Computed values

BiTeCl (P3m1)
functional: r2SCAN+rVV10
electron mass m* in the basal (ab) plane: 0.16 m_0
electron effective mass along the c axis: 0.84 m_0
experimental value: BiTeCl (P63mc): electron mass = 0.191 m_e (doped, in the basal plane, Shubnikov-de Haas oscillations)

Ba8FeNb6O24 (C2/m)
functional: r2SCAN+U
electron effective mass me* along the b direction: 0.90 m_0
effective electron mass in the a direction: 2.6 m_0

BaCuHg2F8 (P-1)
functional: r2SCAN
effective mass of conduction electrons along a direction inclined 16° to the reciprocal lattice vector a*: 0.49 m_0
effective electron mass at 15° to the ab-plane normal: 0.60 m_0
me* at 19° from b: 0.68 m_0

sodium manganese chromium sulfide (Na₃MnCr₃S₈) (R3̄m)
functional: r2SCAN
electron mass m* in the basal (ab) plane: 0.53 m_0
electron effective mass along the c axis: 0.85 m_0

C₁₃H₁₉N₃S₂ (P1̄)
functional: r2SCAN+rVV10
effective mass of conduction electrons along a direction inclined 2° to the reciprocal lattice vector a*: 3.4 m_0
electron effective mass along the c axis: 7.0 m_0
me* at 3° from b: 14 m_0

Ba₂CaB₆O₁₂ (R3̄)
functional: r2SCAN
electron mass m* in the basal (ab) plane: 0.71 m_0
electron effective mass along the c axis: 0.42 m_0

gamma0-Li₂MgSiO₄
functional: r2SCAN
electron effective mass me* along the b direction: 0.50 m_0
effective electron mass at 16° to the ab-plane normal: 0.52 m_0
electron mass 16° off the a-axis: 0.53 m_0

C₂₅H₃₂N₂O₇ (P1)
functional: r2SCAN+rVV10
electron mass 3° off the a-axis: 49 m_0

C₁₆H₁₄Cl₂N₄OZn (P1̄)
functional: r2SCAN+rVV10
me* at 19° from b: 2.2 m_0
me* (13° from [001]): 4.5 m_0

beta-Ga₂O₃ (C2/m)
functional: r2SCAN
electron effective mass along the c axis: 0.26 m_0
effective electron mass along a*: 0.27 m_0
electron effective mass me* along the b direction: 0.27 m_0
experimental value: electron mass = 0.284 m_e (β, single crystal, 300 K, isotropic, no detectable anisotropy, n-type, optical Hall effect), electron mass = 0.28 m_e (beta, monoclinic)

Ti2O(PO4)2 (C2/m)
functional: r2SCAN
electron effective mass me* along the b direction: 3.4 m_0
effective electron mass along a*: 3.6 m_0
electron effective mass along the c axis: 38 m_0

C₁₆H₂₂N₈NiO₁₀ (P1̄)
functional: r2SCAN+rVV10
electron mass 12° off the a-axis: 3.7 m_0
electron effective mass me* at 13° to [011̄]: 18 m_0
electron effective mass me* at 20° to [111]: 26 m_0

yttrium iodide (Y₂I₃) (C2/m)
functional: r2SCAN+rVV10
electron effective mass me* along the b direction: 0.81 m_0
me* (5° from [001]): 1.4 m_0
effective mass of conduction electrons along a direction inclined 5° to the reciprocal lattice vector a*: 2.2 m_0

K2Co3V2O8(OH)2 (C2/m)
functional: r2SCAN+U
electron effective mass along the c axis: 8.8 m_0
effective electron mass along a*: 31 m_0
electron effective mass me* along the b direction: 34 m_0

lead plutonium fluoride (PbPuF₆) (R3̄m)
functional: r2SCAN
electron mass m* in the basal (ab) plane: 16 m_0
electron effective mass along the c axis: 22 m_0

Sm2(C4O4)3·4H2O (P21/c)
functional: r2SCAN+rVV10
me* (6° from [001]): 1.1 m_0
effective mass of conduction electrons along a direction inclined 6° to the reciprocal lattice vector a*: 4.4 m_0
electron effective mass me* along the b direction: 22 m_0

strontium cadmium fluoride (Sr₃CdF₈) (I4/mmm)
functional: r2SCAN
electron mass m* in the basal (ab) plane: 0.60 m_0
electron effective mass along the c axis: 0.66 m_0

Li3Co4O8 (R-3m)
functional: r2SCAN+U
electron mass m* in the basal (ab) plane: 7.2 m_0

RaIF (P4/nmm)
functional: r2SCAN+rVV10
electron mass m* in the basal (ab) plane: 0.37 m_0
electron effective mass along the c axis: 0.93 m_0

cesium scandium tin iodide (CsScSnI₆) (P312)
functional: r2SCAN+rVV10
electron mass m* in the basal (ab) plane: 18 m_0
electron effective mass along the c axis: 36 m_0

intermetallic SrCaSn (P6̄2m)
functional: r2SCAN
electron mass m* in the basal (ab) plane: 0.73 m_0
electron effective mass along the c axis: 0.039 m_0

calcium tin sulfide (Ca₂SnS₄) (Pbam)
functional: r2SCAN
electron effective mass me* along the b direction: 0.28 m_0
effective electron mass in the a direction: 0.39 m_0
electron effective mass along the c axis: 0.47 m_0

rubidium indium phosphide (Rb₃InP₂) (P1̄)
functional: r2SCAN+rVV10
effective mass of conduction electrons along a direction inclined 19° to the reciprocal lattice vector a*: 0.22 m_0
electron effective mass me* at 4° to [11̄1̄]: 0.23 m_0
electron effective mass me* at 14° to [011̄]: 0.28 m_0

thallium silver mercury sulfide (TlAgHgS₂) (C2/m)
functional: r2SCAN+rVV10
electron effective mass me* along the b direction: 0.13 m_0
effective mass of conduction electrons along a direction inclined 9° to the reciprocal lattice vector a*: 0.24 m_0
me* (9° from [001]): 0.38 m_0

AgBiGe₂S₆ (C2/c)
functional: r2SCAN
effective mass of conduction electrons along a direction inclined 4° to the reciprocal lattice vector a*: 0.34 m_0
me* (4° from [001]): 0.67 m_0
electron effective mass me* along the b direction: 0.81 m_0

Eu8(CN)(CN2)3I9 (P3m1)
functional: r2SCAN+rVV10
electron mass m* in the basal (ab) plane: 2.3 m_0
electron effective mass along the c axis: 1.6 m_0

rubidium potassium silver fluoride (Rb₂KAgF₅) (C2/m)
functional: r2SCAN
electron effective mass along the c axis: 0.27 m_0

LiScZrS4 (Imma)
functional: r2SCAN
effective electron mass in the a direction: 0.34 m_0
electron effective mass me* along the b direction: 0.61 m_0
electron effective mass along the c axis: 0.87 m_0

Co2IrO6 (P42/mnm)
functional: r2SCAN+U
electron mass m* in the basal (ab) plane: 3.7 m_0
electron effective mass along the c axis: 2.2 m_0

cotunnite-type CaH₂
functional: r2SCAN
electron effective mass me* along the b direction: 0.55 m_0
effective electron mass in the a direction: 0.90 m_0
electron effective mass along the c axis: 1.1 m_0

mercury cadmium selenide (HgCdSe₂) (Cm)
functional: r2SCAN+rVV10
electron mass 17° off the a-axis: 0.033 m_0
electron effective mass perpendicular to that direction: 0.032 m_0

barium gallium selenide (BaGa₄Se₇) (Pmn2₁)
functional: r2SCAN+rVV10
effective electron mass in the a direction: 0.18 m_0
electron effective mass along the c axis: 1.2 m_0
electron effective mass me* along the b direction: 2.9 m_0